NaBiHf2O6 (Imm2) (-2% uniaxial strain along [001]) was studied in DFT (r2SCAN), where its volume equals 13.1 Å³ per atom.
ZnV2Zr3 (P4/mmm) was studied in hybrid DFT (HSE06) (remark: not the ground state; doubtful: it relaxed to a cell whose proportions differ from the given one's by over 8%), where its volume equals 18.6 Å³ per atom.
Within DFT (PBEsol), YCaSe2 (P4/mmm) is found to have a volume of 23.8 Å³ per atom.
MgZnO2 (I41/amd) (at 7.5 GPa) was studied in DFT (LDA), where its volume equals 8.9 Å³ per atom.
AlGa3As2Sb2 (P3m1) ((11-20)-plane biaxial strain: -3%) was studied in PET-MAD-S 1.6 (machine-learned potential), where its volume equals 24.8 Å³ per atom.
Experimentally, NbGaO4 (C2) has a volume of 12.59 Å³/atom (diffraction). wolframite-type NbGaO4 was studied in DFT (LDA), where its volume equals 10.4 Å³ per atom.
WAlLaO6 (P312) was studied in PET-MAD-S 1.6 (machine-learned potential), where its volume equals 12.8 Å³ per atom.
Within hybrid DFT (HSE06), AuMoNb2 (Fm-3m) is found to have a volume of 17.1 Å³ per atom.
Na2KSb (Fm-3m) ((001)-plane biaxial strain: -1.6%) was studied in DFT (LDA), where its volume equals 26.1 Å³ per atom.
MoTa (Amm2) was studied in r2SCAN+rVV10+SOC, where its volume equals 16.5 Å³ per atom.
Cd2ZnGe3As6 (C2) was studied in DFT (r2SCAN), where its volume equals 24.4 Å³ per atom.
Within DFT (PBEsol), Hg2Cd2SSe2Te (Amm2) is found to have a volume of 29.0 Å³ per atom.
Within TM, Hg2Cd4STe5 (P3m1) ((0001)-plane biaxial strain: +1%) is found to have a volume of 33.3 Å³ per atom.
ZnCuY2Sb2O2 (P-4m2) was studied in r2SCAN+rVV10, where its volume equals 18.8 Å³ per atom.
GaIn3P2Sb2 (Pmm2) was studied in PET-MAD-S 1.6 (machine-learned potential), where its volume equals 28.6 Å³ per atom.
Within DFT (r2SCAN), B2NP (Pmn21) (-0.75% strain applied along the [010] axis) is found to have a volume of 8.6 Å³ per atom.
Ir2Sc3Hf (Fmm2) was studied in hybrid DFT (HSE06), where its volume equals 20.2 Å³ per atom.
Measurements on TiAu (Pm-3m) find a volume of 17.23 Å³/atom (diffraction). B11 TiAu (P4/nmm) was studied in DFT (LDA), where its volume equals 16.1 Å³ per atom.
La2CuSiAl6 (P4mm) was studied in hybrid DFT (HSE06), where its volume equals 19.9 Å³ per atom.
Within DFT (PBEsol), MoHf2N3 (Immm) is found to have a volume of 10.9 Å³ per atom.
Eu4SSe2Te (Cmmm) was studied in DFT (PBEsol), where its volume equals 27.2 Å³ per atom.
Within DFT (PBEsol), MgAgCsTe2 (I-4m2) is found to have a volume of 32.1 Å³ per atom.
Within DFT (r2SCAN), Pt4I3Br5 (P1) is found to have a volume of 31.4 Å³ per atom.
Within DFT (LDA), Al3NiCoRu (P4mm) ((001)-plane biaxial strain: +2%) is found to have a volume of 12.2 Å³ per atom.
Nb2TiSi2 (P4/mbm) was studied in SOGGA11, where its volume equals 15.9 Å³ per atom.
PbSrBa2S4 (P2/m) was studied in vdW-DF3-opt1, where its volume equals 29.1 Å³ per atom.
Pt2Cu5Fe (I4/mmm) was studied in DFT (r2SCAN) (remark: not the ground state), where its volume equals 12.7 Å³ per atom.
Measurements on VB2 (P6/mmm) find a volume of 7.82 Å³/atom (diffraction). Within PET-OMat-S (machine-learned potential), VB2 (R-3m) is found to have a volume of 8.4 Å³ per atom.
InGa2PAs2 (P3m1) was studied in DFT (LDA), where its volume equals 23.1 Å³ per atom.
MnSr2O2Cl2 (I4/mmm) (+0.8% strain applied along the [001] axis) was studied in DFT (PBEsol), where its volume equals 17.7 Å³ per atom.
HgPdF6 (R-3) was studied in r2SCAN+rVV10, where its volume equals 13.4 Å³ per atom.
As measured, VBiO4 (I41/amd) has a volume of 14.63 Å³/atom (diffraction). tetragonal zircon VBiO4 was studied in hybrid DFT (HSE06), where its volume equals 14.3 Å³ per atom.